Calculated properties

| crystal | space group | functional | result | experiment |
|---|---|---|---|---|
| BaO₆PdSe₂ | C2/c | DFT-r2SCAN | calculated minimum vertical gap between the valence and conduction bands 2.24 eV | - |
| Cl₇Cs₃Mg₂ | I4/mmm | r²SCAN+rVV10 | calculated minimum vertical gap between the valence and conduction bands 5.63 eV | - |
| Ga₃InN₄ | P3m1 | DFT-r2SCAN | calculated minimum vertical gap between the valence and conduction bands 1.07 eV | Ga3InN4 (alloy, P63mc): band gap 2.55 eV (film, 105 nm, 295 K, optical transmission) |
| HgO₄Zn₃ | Pmn2₁ | DFT-r2SCAN | calculated minimum vertical gap between the valence and conduction bands 0.11 eV; calculated E_g (with SOC) 0.08 eV | - |
| Ga₄O₈V | C2/m | r²SCAN+U | calculated minimum vertical gap between the valence and conduction bands 1.53 eV | - |
| AlLaO₆Te | P3̄1c | DFT-r2SCAN | calculated minimum vertical gap between the valence and conduction bands 4.66 eV; calculated E_g (with SOC) 4.51 eV | - |
| FO₆P₂Sb | C2/c | DFT-r2SCAN | calculated minimum vertical gap between the valence and conduction bands 4.53 eV; calculated E_g (with SOC) 4.45 eV | - |
| BaFe₂Se₄ | I4/m | DFT-r2SCAN | calculated minimum vertical gap between the valence and conduction bands 1.35 eV | - |
| MgSb2F12 | P-1 | r²SCAN+rVV10 | calculated minimum vertical gap between the valence and conduction bands 5.55 eV; calculated E_g (with SOC) 5.55 eV | - |
| AgB₄FO₆ | C2 | DFT-r2SCAN | calculated minimum vertical gap between the valence and conduction bands 4.01 eV | - |
| MgNiO₇P₂ | C2 | r²SCAN+U | calculated minimum vertical gap between the valence and conduction bands 4.47 eV | - |
| O₆P₂Pd | Pmna | DFT-r2SCAN | calculated minimum vertical gap between the valence and conduction bands 2.26 eV | - |
| Rb3V5O14 | P31m | DFT-r2SCAN | calculated minimum vertical gap between the valence and conduction bands 2.47 eV | - |
| Lu₄O₁₂Zr₃ | P1̄ | DFT-r2SCAN | calculated minimum vertical gap between the valence and conduction bands 4.65 eV | - |
| KLuS₂ | R3̄m | DFT-r2SCAN | calculated minimum vertical gap between the valence and conduction bands 3.58 eV | - |
| Li4WO5 | P-1 | DFT-r2SCAN | calculated minimum vertical gap between the valence and conduction bands 4.03 eV; calculated E_g (with SOC) 3.91 eV | optical gap 4.12 eV (powder, absorption onset in UV-Vis diffuse reflectance) |
| LuS₂Tl | R3̄m | DFT-r2SCAN | calculated minimum vertical gap between the valence and conduction bands 2.91 eV; calculated E_g (with SOC) 1.28 eV | - |
| CdIn4As4Se | R3m | r²SCAN+rVV10 | calculated minimum vertical gap between the valence and conduction bands 0.14 eV | - |
| Ba₂NaO₆Re | Fm3̄m | DFT-r2SCAN | calculated minimum vertical gap between the valence and conduction bands 2.40 eV; calculated E_g (with SOC) 2.33 eV | - |
| Hg₂O₃Te | Pma2 | r²SCAN+rVV10 | calculated minimum vertical gap between the valence and conduction bands 2.65 eV; calculated E_g (with SOC) 2.22 eV | - |
| Ruddlesden–Popper LaLiO₄Ti | - | DFT-r2SCAN | calculated minimum vertical gap between the valence and conduction bands 2.94 eV | - |
| KZnB3O6 | P-1 | DFT-r2SCAN | calculated minimum vertical gap between the valence and conduction bands 5.29 eV | - |
| O₈PtS₂ | C2/m | r²SCAN+rVV10 | calculated minimum vertical gap between the valence and conduction bands 2.43 eV; calculated E_g (with SOC) 2.28 eV | - |
| BaO₃PdSr | C2/m | DFT-r2SCAN | calculated minimum vertical gap between the valence and conduction bands 0.95 eV | - |
| PtSnZr | F4̄3m | DFT-r2SCAN | calculated minimum vertical gap between the valence and conduction bands 1.89 eV; calculated E_g (with SOC) 0.98 eV | - |
| Ba2Sc2O5 | Ima2 | DFT-r2SCAN | calculated minimum vertical gap between the valence and conduction bands 3.22 eV | - |
| O₆Pb₃Ti | Cmc2₁ | r²SCAN+rVV10 | calculated minimum vertical gap between the valence and conduction bands 1.51 eV; calculated E_g (with SOC) 1.32 eV | - |
| F₆FeLiRb₂ | Fm3̄m | r²SCAN+U | calculated minimum vertical gap between the valence and conduction bands 3.82 eV | - |
| beta-AgO₃V | Cm | DFT-r2SCAN | calculated minimum vertical gap between the valence and conduction bands 1.74 eV | - |
| CSY₂ | R3̄m | DFT-r2SCAN | calculated minimum vertical gap between the valence and conduction bands 0.36 eV | - |
| H₄N₂Sr | I4₁/amd | DFT-r2SCAN | calculated minimum vertical gap between the valence and conduction bands 2.92 eV | - |
| FNa₅O₁₆Si₄Y₄ | I4̄ | DFT-r2SCAN | calculated minimum vertical gap between the valence and conduction bands 5.73 eV | - |